Calculated properties

According to GW (G₀W₀@PBE), zinc-blende InP (+1% biaxial strain in the (110) plane) has a calculated band gap of 1.12 eV. As measured, unstrained InP (F-43m) has a band gap of 1.41 eV (direct).

At the GW (G₀W₀@PBEsol) level, α-Li2O (+1.2% biaxial strain in the (111) plane) shows a calculated smallest direct gap of 7.669 eV.

According to PET-OMAD-S (machine-learned potential), cubic perovskite YRh3B has a bulk modulus of 187 GPa.

According to PET-OMat-S (machine-learned potential), InCu2Sn (space group P-6m2) has a bulk modulus of 72 GPa.

At the GGA-PBEsol level, rhombohedral Li8PtO6 (space group R-3) shows a hole mass (harmonic mean over directions) of 2.457 m_e.

According to HSE06 hybrid DFT, rhombohedral Ca2NCl (space group R-3m) (on the lattice of Sr2NCl) has a calculated band gap of 3.17 eV.

According to PET-MAD-S 1.6 (machine-learned potential), tetragonal ordered Zr0.5Ti0.5WN2 (space group I-4m2) has a lowest optical phonon at the zone centre (negative if imaginary) of -270.4 cm⁻¹.

At the GGA-PBEsol level, rhombohedral ordered Sc0.5Al0.5N (space group R-3m) shows a static dielectric constant of 31.4.

According to SCAN, cubic TiAgIrAl (space group F-43m) has a calculated band gap of 0.00 eV.

According to DFT-LDA, cubic Li2AuIn (space group F-43m) has a density of states within about 0.2 eV of the Fermi level of 0.293 states/eV per atom and a mean Fermi velocity of 10.85 10⁵ m/s.

According to GGA-PBEsol, InBN2 (space group P-4m2) has a density of 6.435 g/cm³, a mean distance to the nearest neighbour of 1.776 Å, a mean distance from B to its 4 nearest neighbours of 1.664 Å and a mean distance from In to its 4 nearest neighbours of 2.113 Å.

At the DFT-LDA level, rock-salt BaSe shows a volume of 34.1 Å³ per atom. Measurements on it find a volume of 35.94 Å³/atom (diffraction).

At the PW91 level, diamond cubic Si (space group Fd-3m) shows a volume of 20.5 Å³ per atom. In experiments on it, the volume is 20.02 Å³/atom (diffraction).

At the HSE06 hybrid DFT level, Y2InCu3O6 (space group C2/m) shows a calculated band gap of 3.27 eV.

According to DFT-LDA, NaCl-type CaTe (at 6 GPa) has a volume of 27.1 Å³ per atom. Measurements on CaTe (Fm-3m) at ambient pressure find a volume of 31.93 Å³/atom (diffraction).

According to PET-OMAD-S (machine-learned potential), LiAu3 (space group Pm-3m) has a volume of 15.8 Å³ per atom. Experimentally, it has a volume of 15.68 Å³/atom (diffraction).

At the GGA-PBE level, trigonal Ni2Ga3 (space group P-3m1) (-1% biaxial strain in the (0001) plane) shows a density of states within about 0.2 eV of the Fermi level of 0.273 states/eV per atom.

According to DFT-LDA, cubic ZnSe has a hole mass (harmonic mean over directions) of 0.199 m_e. Experiment gives it a hole mass of 0.6 m_e (zincblende, 300 K).

According to PET-MAD-S 1.6+D3(BJ) (machine-learned potential), rhombohedral MgGeN2 (space group R-3m) (+1.5% biaxial strain in the (0001) plane) has an energy relative to the unstrained cell of 7.767 meV/atom and a mean in-plane stress, positive in tension of 8.671 GPa.

At the DFT-LDA level, alpha-NiS (space group P63/mmc) shows a density of states within about 0.2 eV of the Fermi level of 0.594 states/eV per atom and a mean Fermi velocity of 3.664 10⁵ m/s.

According to r2SCAN meta-GGA, NbRuAl2 (space group I-4m2) has a density of states within about 0.2 eV of the Fermi level of 0.477 states/eV per atom, a mean Fermi velocity of 4.124 10⁵ m/s, a Drude plasma energy (mean over directions) of 4.095 eV, a Drude plasma energy (in the basal plane) of 2.944 eV, a Drude plasma energy (along c) of 5.742 eV and a resistivity times mean free path, ρλ (mean over directions) of 14.20 10⁻¹⁶ Ω m².

According to r2SCAN meta-GGA, YZnSn (space group P63/mmc) has a volume of 22.5 Å³ per atom.

According to r2SCAN meta-GGA, YNi2B2C (space group I4/mmm) (-3% biaxial strain in the (001) plane) has a resistivity times mean free path, ρλ (along c) of 8.804 10⁻¹⁶ Ω m², an energy relative to the unstrained cell of 21.81 meV/atom and a mean in-plane stress, positive in tension of -12.16 GPa.

At the GGA-PBEsol level, bcc W shows a lattice constant a of 3.156 Å, a density of 19.41 g/cm³, a mean distance to the nearest neighbour of 2.734 Å and a mean distance from W to its 8 nearest neighbours of 2.734 Å. When it is measured, a = 3.15 Å (bcc, 298 K) and the density is 19400 kg/m³ (298 K).